| Crystal | Symmetry | System | Functional | Remark | Result | observed |
|---|---|---|---|---|---|---|
| AgCuGa2Te3S | Cm, monoclinic | under biaxial strain of -1.5% in the (001) plane | r2SCAN meta-GGA | - | unit-cell edge length a 8.325 angstrom; unit cell dimension b 8.150 angstrom; lattice parameter c 7.376 angstrom; mass per unit volume 5.768 g/cc; average nearest-neighbor distance ⟨d_NN⟩ 2.434 angstrom; shortest Cu–neighbor distance in the first coordination shell 2.275 angstrom | - |
| CuZn2Ga | Pmm2, orthorhombic | - | DFT (PBEsol) | - | V/N 14 Å3/atom | - |
| LiGaSe2 | P-4m2 | - | PBEsol+D3(BJ) | - | effective mass of electrons 0.15 m₀ | - |
| YIn3GaN5 | R3m | on the lattice of ScIn3GaN5 | r2SCAN meta-GGA | - | average nearest-neighbor distance ⟨d_NN⟩ 2.074 angstrom; average distance from the Y site to its 4 nearest neighbors 2.180 angstrom | - |
| As4Se4Br3Cl | Cm, monoclinic | constrained to the Sb4Se4Br3Cl lattice | rVV10 | - | lowest zone-centre optic mode frequency (negative when imaginary) -42.17 cm-1 | - |
| TiAu4 | I4/m, tetragonal | - | DFT (PBEsol) | - | lowest zone-centre optic mode frequency (negative when imaginary) 72.38 cm-1 | - |
| AlGa3P2AsSb | Pmm2, orthorhombic | - | PBEsol+D3(BJ)-ATM+SOC | - | formation energy from the elements -0.3 eV per atom | - |
| Ba2ZnH6 | P-3m1, trigonal | under biaxial strain of +2.4% in the (0001) plane, other dimensions fixed | r2SCAN+D4 | - | lowest zone-centre optic mode frequency (negative when imaginary) 95.73 cm-1; orientationally averaged electronic relative permittivity ε_r,∞ 5.178; directionally averaged long-wavelength refractive index 2.276 | - |
| NaBeAs | P6_3/mmc, hexagonal | - | SCAN | - | calculated min. direct gap 1.929 eV | - |
| Al2Se3 | Cc, monoclinic | - | r2SCAN+rVV10 | - | calculated min. direct gap 2.535 eV | band gap 3.1 eV (α, monoclinic) |
| Zr2CSi | P6_3/mmc, hexagonal | - | mBEEF | - | density of states within about 0.2 eV of the Fermi energy 0.348 states/eV per atom | - |
| B1 ScS | - | - | DFT (PBEsol) | - | bulk modulus B 111 GPa | - |
| MoCo | P4/mmm, tetragonal | under biaxial strain of -2% in the (001) plane | DFT-LDA | - | V/N 12 Å3/atom | - |
| YZn2Al3 | P6/mmm | - | PET-OMAD-S (machine-learned potential) | - | bulk modulus B 80 GPa | - |
| Zr2In | I4/mmm | - | r2SCAN meta-GGA | - | mass per unit volume 7.260 g/cc; average nearest-neighbor distance ⟨d_NN⟩ 3.115 angstrom; unit-cell edge length a 3.115 angstrom; lattice parameter c 14.02 angstrom; average distance from the In site to its 12 nearest neighbors 3.178 angstrom | - |
| double perovskite Ba2LuSbO6 | - | - | HSE06 hybrid DFT | - | calculated band-gap energy 5.3 eV | - |
| TaReS3Te | P3m1 | - | rev-vdW-DF2 | - | lowest zone-centre optic mode frequency (negative when imaginary) 20.60 cm-1 | - |
| In3AlP4 | I-42m | - | DFT (PBEsol) | - | lowest zone-centre optic mode frequency (negative when imaginary) 71.98 cm-1 | - |
| Cu3Au-type MnNi3 | - | [001] axis strained uniaxially by +2% | DFT (PBEsol) | - | lowest zone-centre optic mode frequency (negative when imaginary) 213.8 cm-1 | - |
| YAu | Cmcm, orthorhombic | - | SevenNet-l3i5 (machine-learned potential) | without LO-TO splitting | top zone-centre optical mode 142 cm-1 | - |
| SrN3Cl | P2_1/m, monoclinic | - | DFT (PBEsol) | - | θ_D from the mean sound velocity 353.5 K | - |
| Y3ZnIn2Al3 | P-62m | - | DFT-LDA | - | V/N 21 Å3/atom | - |
| AgLiMgO2 | C2/m, monoclinic | constrained to the KLiMgO2 lattice | optB86b-vdW | - | density of states within about 0.2 eV of the Fermi energy 0.166 states/eV per atom | - |
| Pt5Rh | P4/mmm, tetragonal | - | DFT (PBEsol) | - | basal-plane ρλ 3.918 10⁻¹⁶ Ω m²; ρλ product along [001] 5.610 10⁻¹⁶ Ω m²; Hill-averaged Poisson ratio 0.366; polycrystalline P-wave velocity 4.473 km s⁻¹; S-wave velocity of the polycrystalline material 2.056 km s⁻¹; θ_D from the mean sound velocity 281.1 K | - |
| CeScSi | I4/mmm, tetragonal | under biaxial strain of -3% in the (001) plane, other dimensions fixed | DFT (PBEsol) | - | density of states within about 0.2 eV of the Fermi energy 2.821 states/eV per atom; spin polarization near the Fermi level 34.39 %; largest local spin magnetic moment μ_spin 0.390 μ_B; energy relative to the unstrained structure 17.75 meV atom⁻¹; ⟨σ_∥⟩ (tension positive) -4.756 GPa | unstrained CeScSi (P-1): ordered moment 1.51 μB (for Ce, 1.5 K, neutron powder diffraction) |
| SnSi4C5 | I-4m2 | - | r2SCAN meta-GGA | - | θ_D from the mean sound velocity 917.1 K | - |
| Ba2YO3F | P4/nmm, tetragonal | - | SevenNet-l3i5 (machine-learned potential) | - | V/N 19 Å3/atom | - |
| ordered Sr2Zn0.5Cd0.5 | Cmmm, orthorhombic | - | vdW-DF3-opt1 | - | V/N 36 Å3/atom | - |
| Sr2Ag3In | Cm, monoclinic | under 2 GPa | r2SCAN meta-GGA | - | unit-cell edge length a 10.94 angstrom; unit cell dimension b 4.875 angstrom; lattice parameter c 7.694 angstrom; mass per unit volume 6.661 g/cc; average nearest-neighbor distance ⟨d_NN⟩ 2.961 angstrom; shortest Ag–neighbor distance in the first coordination shell 2.803 angstrom | - |
| ordered Al0.5Ga0.5Se2 | P1, triclinic | - | r2SCAN+D4 | doubtful: it includes the strain energy of another functional's geometry | GaSe2–AlSe2 mixing energy (P-1 endmembers as reference) 1.715 meV atom⁻¹ | - |
| PtRuCuAl3 | Pmm2, orthorhombic | - | vdW-DF-cx | - | density of states within about 0.2 eV of the Fermi energy 0.585 states/eV per atom | - |
| Zn2PBr | P-4m2, tetragonal | - | r2SCAN meta-GGA | - | V/N 23 Å3/atom | - |